Simulation summary

## Fe3Pd8 (C2/m)
r²SCAN results
B0: 184 GPa

## ordered ZnSe0.2S0.8 (I-4)
r²SCAN+rVV10 results
B0: 78 GPa

## HfAg3 (Pmmn)
r²SCAN results
B0: 127 GPa

## pyrite-type SnO2 (Pa-3)
r²SCAN+rVV10 results
B0: 235 GPa
experiment: bulk modulus 246 GPa (powder, multi-anvil X-ray diffraction)